Calculated properties

compound & space group & case & method & remark & cell volume per atom [Å3/atom] & measured \\
\hline
PtPd$_{2}$CoS$_{6}$ & R$\bar{3}$, rhombohedral & - & HISS & - & 17 & - \\
Nb$_{5}$As & Cmmm, orthorhombic & - & PET-OMat-S (machine-learned potential) & - & 18 & - \\
InGa2BSb4 & R3m & - & r2SCAN & - & 28 & - \\
V2CrMn & Fm-3m & - & rev-vdW-DF2 & - & 12 & - \\
Sn$_{2}$Pb$_{2}$MgSe$_{5}$ & R3m, rhombohedral & - & r2SCAN & - & 27 & - \\
Co$_{6}$NbSi$_{5}$ & Cmmm, orthorhombic & under 6 GPa pressure & HISS & - & 10 & - \\
SC16 GaAs & - & uniaxial strain ε = +2% along [110] & HISS & - & 21 & unstrained GaAs (F-43m): volume 22.59 Å³/atom (diffraction) \\
ordered GaTe$_{0.25}$Se$_{0.5}$S$_{0.25}$ & P3m1, trigonal & - & r2SCAN+D3(BJ) & - & 25 & - \\
ordered Ge$_{0.5}$Sn$_{0.5}$C & P3m1, trigonal & - & PBEsol & - & 14 & - \\
gamma-Ta$_{2}$Ba$_{4}$O$_{9}$ & P6$_{3}$/m, hexagonal & uniaxial strain ε = +2.4% along [1$\bar{1}$00] & PET-MAD-S 1.6 (machine-learned potential) & - & 18 & unstrained Ta2Ba4O9 (P63/m): volume 17.83 Å³/atom (diffraction) \\
InY$_{8}$Sb$_{3}$Te$_{4}$ & R$\bar{3}$m, rhombohedral & - & PBEsol & - & 29 & - \\
WMoO6 & R3m & -1.5% biaxial strain in the (0001) plane & PET-MAD-S 1.6 (machine-learned potential) & - & 14 & - \\
Se & Cmme, orthorhombic & under 3 GPa pressure & HSE06+D3(BJ) & - & 24 & Se (P21/c) at ambient pressure: volume 29.81 Å³/atom (299 K, diffraction) \\
Ga$_{2}$Al$_{2}$InN$_{3}$As$_{2}$ & Cm, monoclinic & - & r2SCAN & - & 16 & - \\
Bi$_{2}$CN$_{2}$O$_{2}$ & P$\bar{3}$m1, trigonal & - & LDA & - & 15 & - \\
CrCo7 & P-6m2 & - & MEAM (force field) & - & 11 & - \\
VNbS$_{2}$Se$_{2}$ & P$\bar{3}$m1, trigonal & (0001)-layered antiferromagnetic order & rVV10 & - & 20 & - \\
Mo$_{3}$TiN$_{4}$ & P2/m, monoclinic & - & r2SCAN & - & 10 & - \\
PuRu3B2 & P6/mmm & - & r2SCAN & - & 13 & - \\
NbMgSr$_{2}$O$_{6}$ & C2/m, monoclinic & - & PET-OMat-S (machine-learned potential) & - & 13 & - \\
ZrTi3B2 & P-1 & +1.5% biaxial strain in the (100) plane & HSE06 & - & 14 & - \\
ordered MnS$_{0.25}$Se$_{0.75}$ & Amm2, orthorhombic & - & PBEsol & not the ground state & 24 & - \\
InGaTeS & R3m & Cm order with 100% unlike pairs & r2SCAN+D3(BJ) & - & 28 & - \\
MoHf$_{7}$ & P4/mmm, tetragonal & - & PBEsol & - & 21 & - \\